We ran r2SCAN meta-GGA on titanium nitride (TiN) (Fm-3m, #225) (tensile axis ∥ [110], all other σij = 0) and found that its transverse strain (along [001], at 1% tensile strain) is -0.1 %, its transverse strain (along [001], at 2.5% tensile strain) is -0.4 %, its transverse strain (along [001], at 5% tensile strain) is -0.8 %, its transverse strain (along [001], at 7.5% tensile strain) is -1.3 %, its transverse strain (along [001], at 10% tensile strain) is -1.8 % and its transverse strain (along [001], at 12.5% tensile strain) is -2.3 %.
We ran HSE06 hybrid DFT on the point defect Mo_Al in ordered Sc0.125Al0.875N (Cm, #8) (ordered alloy, Wyckoff position 2a, coordinated by 4 N at an average distance of 1.91 Å) and found that its emission width at 300 K (hole capture at charge 0) is 0.64 eV.
When the etch step (*O)2SiF2 + HF(g) + HF(g) → (*O)SiF3 + *OH + HF(g) (HF breaking the Si-O back bond, with a second HF as the proton's relay; once the site has reacted with 1 HF) on α-cristobalite SiO2(101) with 4.9 ≡Si-OH per nm² (one OH per surface Si bearing it) (cell area 1.63 nm²) is calculated with rev-vdW-DF2//r2SCAN+rVV10 (remark: r2SCAN+rVV10 missed its lab check on barriers; a higher saddle may lie on the way), the activation barrier (from the adsorbed state) is 1.49 eV, the transition-state energy (relative to the separated reactants) is 0.19 eV and the reverse barrier (from the adsorbed products) is 0.96 eV.
When an H atom (neighbours Ga at 1.68 Å (which has 3 O), Ga at 1.74 Å (3 O); nearest O at 2.66 and 2.72 Å) at an O vacancy holding one H (charge 0; as H on metal; the missing O was bonded to 3 Ga; nearest metals Ga at 1.9 Å, Ga at 1.9 Å, Ga at 2.0 Å, Ga at 3.3 Å and Ga at 3.3 Å) in amorphous In-Ga-Zn-O (In:Ga:Zn = 1:3:2) is calculated with LAK on r2SCAN geometries (remark: a learned potential made the glass; it may ionize in a larger cell; this form is never the stable one in HSE06), the net s spin on the atom (in its PAW sphere) is 0.006 electrons.
When COH adsorbed on Si-terminated Mo3Si(110) is calculated with r2SCAN+rVV10//rev-vdW-DF2 (remark: the same calculation in rev-vdW-DF2 missed its lab check), the formation energy (against CH4(g), H2O(g) and H2(g)) is 2.31 eV.
When aluminum and tantalum co-doped tetragonal-phase ZrO2 (P42/nmc), at 6.25% and 6.25% of cation sites, respectively (on a (001) polar-phase template at +2% epitaxial strain, in its own energetically favored orientation, one Zr28Al2Ta2O64 quasirandom configuration) is calculated with r2SCAN+rVV10 (remark: this method missed its lab check; the tetragonal cell is distorted, and is tetragonal only on average), the mean static permittivity (at fixed strain) is 29.2, the static permittivity normal to the film (at fixed strain, with its fourfold axis in the film's plane) is 33.8, the lowest principal static permittivity (at fixed strain) is 17.9, the middle principal static permittivity (at fixed strain) is 33.5 and the highest principal static permittivity (at fixed strain) is 36.2.
When the Σ67 (337)[1-10] symmetric tilt grain boundary in fcc Al is calculated with r2SCAN meta-GGA (remark: not checked against measurements; a lower structure may exist; may depend on the cell's size), the work of separation to the crystal's plain, relaxed faces is 1.66 J/m².
When baddeleyite (zirconia) is calculated with HSE06 (as a correction to r2SCAN forces), the lattice constant a is 5.124 Å, the lattice constant b is 5.233 Å, the lattice constant c is 5.260 Å and the lattice angle β is 99.024 °. Measurements on it find a = 5.145, b = 5.208 Å (monoclinic (baddeleyite), on the paper's own axes).
We ran HSE06 on r2SCAN geometries on an O atom (bonded to 1 In, 1 Ga and 1 Zn; to 1 In, 1 Ga and 2 Zn without the defect; 2.89 Å from the defect) at interstitial H (charge +1; as a hydroxyl; nearest metals Ga at 2.5 Å, In at 2.7 Å, In at 2.7 Å, In at 2.8 Å and Zn at 3.1 Å) in low-density a-InGaZnO4 model with ρ = 5.53 g·cm⁻³ (remark: such values missed their lab check; a learned potential made the glass) and found that its quadrupole coupling C_Q of ¹⁷O is 3.94 MHz.
We ran DFT (PBEsol) on the Σ79 (11 1 6)[11-2] symmetric tilt grain boundary in bcc Mo (remark: not checked against measurements) and found that its work of separation is 4.67 J/m².
We ran HSE06 hybrid DFT on the point defect Cu_i in cubic yttrium oxide and found that its distance from the Cu atom to its nearest neighbour, O (charge +3) is 2.08 Å, its distance from the Cu atom to its nearest neighbour, O (charge +2) is 2.07 Å and its distance from the Cu atom to its nearest neighbour, O (charge +1) is 1.92 Å.
We ran LDA on r2SCAN geometries on slip by 1/3[-12-10] on the (10-10) plane in zinc oxide (ZnO) (P63mc, #186) (cut between planes with d = 1.87 Å, hole carrier density 2×10²⁰ cm⁻³) (remark: not checked against measurements) and found that its unstable stacking fault energy (relaxed only along the normal) is 1163 mJ/m².